DFT results

We ran r2SCAN+U on monoclinic Ca2AgNi2V3O12 [P21/c] and found that its volume is 12.5 Å3/atom.
We ran r2SCAN+rVV10 on KTl3Te2SeS [P21] and found that its volume is 30.4 Å3/atom.
When monoclinic ordered AgAlTe1.5S0.5 [C2] is calculated with r2SCAN+rVV10, the total magnetic moment per atom is 0.00 Bohr magnetons per atom.
We ran HSE06 with spin-orbit coupling where it matters, at 300 K on hexagonal BaIn2P2 [P63/mmc] (carriers: holes) and found that its hole density-of-states effective mass (HSE06) is 0.23 m0.
When RbCu3O2 [P-3m1] is calculated with r2SCAN+U, the total magnetic moment per atom is 0.00 Bohr magnetons per atom.
We ran DFT (r2SCAN) on trigonal Ti4Be2C5 [P-3m1] and found that its volume is 9.2 Å3/atom.
We ran DFT (r2SCAN) on ZnAl2Zr7N11 [Cm] (wavelength: 555, thickness: 200) and found that its chroma √(a*² + b*²) is 13, its fraction of incident solar radiation absorbed by a flat surface is 59 %, its T_vis (daylight, 200 nm thick film) is 5 %, its energy width of the hyperbolic regime is 0.00 eV and its 555 nm reflectivity contrast between light polarizations is 5 points.
When orthorhombic GaP2 [Cmc21] is calculated with DFT (r2SCAN), the K0 is 35 GPa.
We ran r2SCAN+U on tetragonal YNi2InO7 [P4122] and found that its E_f is -1.75 eV per atom.
When orthorhombic ordered In0.05Ga0.9Al0.05N [Pmm2] is calculated with DFT (r2SCAN), the volumetric mass density is 6.05 g/cc, the formation energy with respect to competing phases is 18 meV per atom and the cohesive energy per atom is 4.48 eV per atom.
When the (001) face of orthorhombic Hg4SiSe6 [C222] is calculated with r2SCAN+rVV10, the surface energy per unit area is 0.26 J/m2.
When orthorhombic LiInTi2O6 [Pmc21] (wavelength: 589) is calculated with hybrid DFT (HSE06), the HSE06 refractive index at 589 nm is 2.20 and the optical birefringence at a wavelength of 589 nm based on the HSE06 electronic structure is 0.050.
We ran hybrid DFT (HSE06) on orthorhombic CsSmCdTe3 [Cmcm] (remark: without spin-orbit coupling) and found that its smallest vertical energy difference, up to 5 eV, between the electron band and the next band near the conduction band edge in HSE06 is 0.16 eV.
When the (101) face of orthorhombic NaMgBr3 [Pnma] is calculated with DFT (r2SCAN), the surface energy per unit area is 0.24 J/m2.
When Ba2U3O11 [Cm] is calculated with r2SCAN+U, the K0 is 75 GPa.
When rhombohedral FeBe3AlB [R3m] is calculated with DFT (r2SCAN), the volumetric mass density is 4.11 g/cc.
When tetragonal ordered Mg0.5Hg0.5SiAs2 [I-4] is calculated with r2SCAN+rVV10, the K0 is 69 GPa.
We ran DFT (r2SCAN) on monoclinic Ra2Sr2HgSi [P21/m] and found that its volume is 40.5 Å3/atom.
We ran DFT (r2SCAN) on trigonal Na4C4As [P-3m1] and found that its volume is 19.9 Å3/atom.
We ran DFT (r2SCAN) on tetragonal NbSiO4 [I41/amd] and found that its volume is 10.7 Å3/atom.
We ran DFT (r2SCAN) on orthorhombic PrNi5P2 [Immm] and found that its volumetric mass density is 7.73 g/cc, its formation energy with respect to competing phases is 13 meV per atom and its density of states at the Fermi energy is 0.74 per eV per atom.
When tetragonal AgCu2TaTe4 [P-42m] is calculated with r2SCAN+rVV10, the K0 is 32 GPa.
When hexagonal K2Hg3Cd3PoTe6 [P-6] is calculated with r2SCAN+rVV10, the volume is 33.8 Å3/atom.
When Ga [C2/c] is calculated with DFT (r2SCAN) (remark: relaxed again into space group Cmcm), the ρph(300 K) along the most conductive axis is 7.90 μΩ·cm.
When Ni7Pd [P4/mmm] is calculated with DFT (r2SCAN), the largest local moment is 0.85 Bohr magnetons, the μ0M is 0.73 T, the unsigned degree of spin polarisation at EF is 77 % and the energy gain of the FM state over the most stable alternative spin configuration is 82 meV per magnetic atom.
We ran Boltzmann equation in r2SCAN+U on Cs5NiO4 [P21/c] (temperature: 300) and found that its mean phonon Γ/ω at room temperature (r2SCAN+U BTE) is 7.63 % and its proportion of κ_lat due to intermode phonon tunnelling at room temperature (Boltzmann transport, r²SCAN+U) is 59.14 %.
Measurements on BaY6Si3B6O24F2 (P3) find a volume of 10.99 Å³/atom (diffraction). When trigonal BaY6Si3B6O24F2 [P3m1] is calculated with DFT (r2SCAN), the volume is 10.9 Å3/atom.
When the (101) face of orthorhombic Ca2Mg(CO3)3 [P212121] is calculated with DFT (r2SCAN), the surface energy per unit area is 0.41 J/m2.
We ran DFT (r2SCAN) on rhombohedral Sc2TiB4O [R-3m] and found that its volumetric mass density is 4.23 g/cc, its formation energy with respect to competing phases is 14 meV per atom, its cohesive energy per atom is 6.62 eV per atom and its density of states at the Fermi energy is 0.22 per eV per atom.
When Ge2SbAs3 [Pmc21] is calculated with r2SCAN+rVV10, the modulus of elasticity in shear is 19 GPa and the elastic modulus (E) is 47 GPa.
We ran DFT (r2SCAN) on tetragonal ordered Hf0.375Zr0.5Ti0.125O2 [I-4m2] and found that its volumetric mass density is 7.59 g/cc, its formation energy with respect to competing phases is 42 meV per atom and its cohesive energy per atom is 7.50 eV per atom.
We ran r2SCAN+rVV10 on tetragonal ScAgCd [I4mm] and found that its volumetric mass density is 7.51 g/cc, its formation energy with respect to competing phases is 55 meV per atom, its cohesive energy per atom is 3.14 eV per atom and its density of states at the Fermi energy is 0.33 per eV per atom.